Simulation summary

compound; space group; case; functional; remark; result; expt.
SiO2; P6222; +1.2% biaxial strain in the (10-10) plane; r2SCAN meta-GGA; -; m_e* 0.52 m0; SiO2 (amorphous): electron mass 0.5 m_e (film, tunnelling effective mass, thermally grown thin oxide, Fowler-Nordheim tunnelling)
PtCrO2; R-3m; -; DFT (PBE); not the ground state; mean atomic volume 11 Å^3/atom; -
BaCd2Sb2; P-3m1; on the lattice of BaCd2As2; PET-MAD-S 1.6 (machine-learned potential); -; "G_H 19.83 GPa; VRH Young's modulus 54.87 GPa; stiffness matrix element C11 124.0 GPa; stiffness matrix element C12 62.85 GPa; stiffness matrix element C13 59.35 GPa; stiffness matrix element C33 101.1 GPa"; -
YNi2B2C; I4/mmm; +1% biaxial strain in the (001) plane; PET-OMat-S (machine-learned potential); -; mean atomic volume 11 Å^3/atom; -
rhombohedral Li2TiMoO6; R-3; -; PBE+U; -; harmonic average of the effective mass of holes over crystal directions 1.743 m0; -
GaBNP; P-6m2; on the lattice of AlBNP; PBE+D3(BJ); -; "mean nearest-neighbour distance 1.822 Å; mean Ga-site bond distance (CN = 3) 1.822 Å"; -
thortveitite (Sc2Si2O7); C2/m; +2% biaxial strain in the (001) plane, other dimensions held; DFT (PBEsol); -; m_e* 2.06 m0; -
rhombohedral TiNbCSi; R3m; -; r2SCAN meta-GGA; -; "mass per unit volume 5.517 g/cm³; mean nearest-neighbour distance 2.287 Å; unit-cell parameter a 3.077 Å; c-axis length 19.91 Å; mean Ti-site bond distance (CN = 3) 2.099 Å"; -
Au5Pd3Sn8; P-3m1; -1.5% biaxial strain in the (0001) plane; PET-MAD-S 1.6 (machine-learned potential); -; mean atomic volume 21 Å^3/atom; -
rhombohedral CdMnSeTe; R3m; ferromagnetic (10-11) planes stacked antiferromagnetically; DFT (PBEsol); -; mean atomic volume 28 Å^3/atom; -
monoclinic Ni2CuAl3; Pm; -; PW91; -; calculated E_g 0.0 eV; -
ZrSiC2; P3m1; -; DFT (PBEsol); -; "unit-cell parameter a 3.314 Å; c-axis length 11.04 Å; mass per unit volume 4.532 g/cm³; mean nearest-neighbour distance 1.978 Å; shortest Zr–X distance (X in the first shell) 2.098 Å; d_max from Zr to its first coordination shell 2.250 Å"; -
akimotoite (MgSiO3); R-3; -; LAK; doubtful: it includes the strain energy of another functional's geometry; energy difference ΔE with respect to the Ibam phase 106.8 meV atom⁻¹; -
monoclinic Mg2Cd2Te3Se; C2; -; DFT (PBEsol); -; harmonic average of the effective mass of holes over crystal directions 0.281 m0; -
orthorhombic Cs2PbO3; Cmcm; -; DFT (PBEsol); -; mean atomic volume 22 Å^3/atom; -
orthorhombic Fe2HgP2O8; Fddd; -; r2SCAN meta-GGA; -; largest atomic spin magnetic moment 3.690 μB; -
Mg2Zn3SeTe4; R3m; -; PET-OMAD-S+D3(BJ) (machine-learned potential); -; "G_H 17.11 GPa; VRH Young's modulus 45.89 GPa; ν_VRH 0.341; aggregate compressional wave velocity V_P 3.770 km/s; aggregate shear-wave velocity V_S 1.850 km/s; Θ_D (elastic) 204.4 K"; -
cubic SrTiO3; -; +1.6% biaxial strain in (001), no Poisson relaxation; HSE06 hybrid DFT; -; calculated lowest direct bandgap 3.543 eV; unstrained SrTiO3 (perovskite, Pm-3m): smallest direct gap 3.75 eV (ellipsometry)
WC-type NbN; -; +0.5% equibiaxial strain in (0001); DFT (PBE); -; calculated E_g 0.0 eV; unstrained NbN (δ, cubic, Fm-3m): band gap 0 eV (a metal, no gap)
wurtzite GaSb; P63mc; -; DFT (PBE); -; mean atomic volume 30 Å^3/atom; -
cubic BaSrTiZrO6; F-43m; -; DFT (PBEsol); -; "mass per unit volume 5.753 g/cm³; mean nearest-neighbour distance 2.157 Å; unit-cell parameter a 8.098 Å; mean Ti-site bond distance (CN = 6) 1.966 Å"; -
rhombohedral CaB2SnO6; R-3; at 3 GPa; DFT (PBEsol); -; m_e* 0.70 m0; -
L12 Pd3Fe; Pm-3m; -; DFT (PBE); -; "density of states N(E) averaged over approximately E_F ± 0.2 eV 0.810 states/eV per atom; spin polarization near the Fermi level -48.33 %; largest atomic spin magnetic moment 3.254 μB"; ordered moment 3 μB (for Fe, a preliminary value, reduced to 0 K, by neutron diffraction, on an ordered as-cast sample)
Ba2ZrSnO6; P4/mmm; -; PET-MAD-S 1.6 (machine-learned potential); -; "G_H 101.3 GPa; VRH Young's modulus 248.9 GPa; stiffness matrix element C11 301.8 GPa; stiffness matrix element C12 75.14 GPa; stiffness matrix element C13 78.24 GPa; stiffness matrix element C33 310.8 GPa"; -
stannite Cu2HgSiTe4; -; -3.6% biaxial strain in (001), no Poisson relaxation; MACE-MPA-0 (machine-learned potential); without LO-TO splitting; maximum zone-center phonon frequency (no LO-TO splitting) 359 1/cm; -
Ba2CaWO6; Fm-3m; -0.8% biaxial strain in the (001) plane; DFT (PBEsol); -; mean atomic volume 15 Å^3/atom; unstrained Ba2CaWO6 (I4/m): volume 14.81 Å³/atom (diffraction)
demicheleite-(Br) (BiSBr); Pnma; -4.5% biaxial strain in (100), no Poisson relaxation; PBE+D3(BJ); without LO-TO splitting; maximum zone-center phonon frequency (no LO-TO splitting) 303 1/cm; BiSBr (Pnma): highest zone-centre phonon 287 cm⁻¹ (at room temperature, by Raman spectroscopy, on crystals)
tetragonal RbCuScN2; P-4m2; -; DFT-LDA; -; total magnetic moment per atom 0.1 μB/atom; -
sphalerite (ZnS); -; uniaxially strained by +0.8% along [001]; PW91; -; calculated lowest direct bandgap 1.959 eV; unstrained ZnS (zincblende, F-43m): band gap 3.7 eV (300 K)
rutile-type CoF2; -; -0.8% equibiaxial strain in (001); SevenNet-l3i5 (machine-learned potential); -; lowest zone-center optical phonon frequency (negative if imaginary) 48.02 1/cm; -
B3 AlP; -; -1% equibiaxial strain in (110); GW (G0W0@PBE); -; calculated E_g 2.2 eV; unstrained AlP (F-43m): band gap 2.45 eV (300 K, indirect absorption edge)
In5AlAs2Sb4; P3m1; -; r2SCAN+rVV10; doubtful: it includes the strain energy of another functional's geometry; E_form -0.2 eV per atom; -